Calculated properties

Crystal & Space group & System & Functional & Remark & Result & measured \\
\hline
ZrV$_{2}$B$_{6}$ & #191 & - & r2SCAN & - & cell volume per atom 8.6 A^3/atom & - \\
Hf$_{3}$Au$_{2}$ & #129 & - & r2SCAN & - & ΔH$_{f}$ -0.48 eV atom⁻¹ & - \\
VMnIr$_{2}$ & #123 & - & r2SCAN & - & cell volume per atom 13.8 A^3/atom & - \\
YAuTe$_{2}$ & #58 & - & r²SCAN+rVV10 & - & calculated density 7.33 g cm⁻³; signed distance to the hull of all other phases (positive above) 89 meV/atom; cohesion energy 4.27 eV atom⁻¹ & - \\
copper manganite (CuMn$_{2}$O$_{4}$) & #227 & - & PBE & - & magnetic moment per atom 0.71 μB per atom & - \\
KBa$_{2}$BrO$_{6}$ & #225 & - & r2SCAN & - & cell volume per atom 15.0 A^3/atom & - \\
PO2 & Cm & compare: mixture & BEEF-vdW & relaxed again to a c axis 7% longer than its try's & BEEF-vdW formation energy -1.774 eV atom⁻¹; BEEF-vdW ensemble spread in E$_{form}$ 0.156 eV atom⁻¹; ensemble spread of the energy of decomposition into competing phases 24 meV/atom; ensemble fraction with E < E(competing-phase mixture) 44 % & - \\
B2 SmZn & - & - & PBE & 4f moments left out & magnetic moment per atom 0.00 μB per atom & saturation moment per atom 0.0275 μB (spontaneous magnetization, magnetic measurements) \\
CrWCl$_{6}$F & #131 & - & r²SCAN+U & - & magnetic moment per atom 0.00 μB per atom & - \\
W$_{2}$ReCN$_{2}$ & #123 & - & r2SCAN & - & ΔH$_{f}$ 0.03 eV atom⁻¹ & - \\
KMnO2 & Pna21 & - & r²SCAN+U & - & calculated density 3.44 g cm⁻³ & - \\
Cu$_{2}$Mn$_{2}$O$_{5}$ & #12 & - & r2SCAN & - & magnetic moment per atom 0.67 μB per atom & - \\
double perovskite Ca$_{2}$LuNbO$_{6}$ & - & - & r2SCAN & - & cell volume per atom 12.8 A^3/atom & - \\
ThTaN$_{2}$ & #62 & - & r2SCAN & - & magnetic moment per atom 0.00 μB per atom & - \\
Ni4Al3Sn & P4/mmm & - & r2SCAN & - & calculated density 7.14 g cm⁻³; signed distance to the hull of all other phases (positive above) 92 meV/atom; cohesion energy 4.55 eV atom⁻¹; D(E$_{F}$) 0.35 per eV per atom & - \\
Cs3CuO3 & P63/m & - & r2SCAN & - & ΔH$_{f}$ -1.14 eV atom⁻¹ & - \\
AgLaO$_{2}$ & #166 & - & PBE & - & cell volume per atom 19.7 A^3/atom & - \\
TaWC & P4/mmm & - & PBE & - & calculated band gap 0.00 eV & - \\
Ba2ReTcO6 & Fm-3m & - & HSE06 & - & magnetic moment per atom 0.00 μB per atom & - \\
lanthanum tungsten nitride (LaWN$_{3}$) & #160 & - & r2SCAN & - & calculated E$_{g}$ (direct) 2.13 eV & LaWN3 (R3c): smallest direct gap 2.2 eV (powder) \\
Mg$_{2}$SnP$_{2}$Te & #36 & - & r²SCANh & - & magnetic moment per atom 0.00 μB per atom & - \\
Ce$_{3}$InP & #221 & - & PBE & - & ΔH$_{f}$ -0.55 eV atom⁻¹ & - \\
YTa2Ni9 & R-3m & - & r2SCAN & - & ΔH$_{f}$ -0.26 eV atom⁻¹ & - \\
Si2O3(OH)2 & Ccc2 & - & r2SCAN & - & cell volume per atom 13.9 A^3/atom & - \\